Calculated properties

DFT (PBE) gives BaTe6U2 (#71) a volume per atom of 34.5 A^3/atom.
r2SCAN+U predicts that MnO (#59) has a volume per atom of 14.2 A^3/atom. Experimentally, MnO (Fm-3m) has a volume of 11.02 Å³/atom (diffraction).
r2SCAN+U gives FeO4Os (#18) a volume per atom of 10.5 A^3/atom.
r2SCAN meta-GGA gives As2Pd6Se11 (#1) a volume per atom of 25.9 A^3/atom.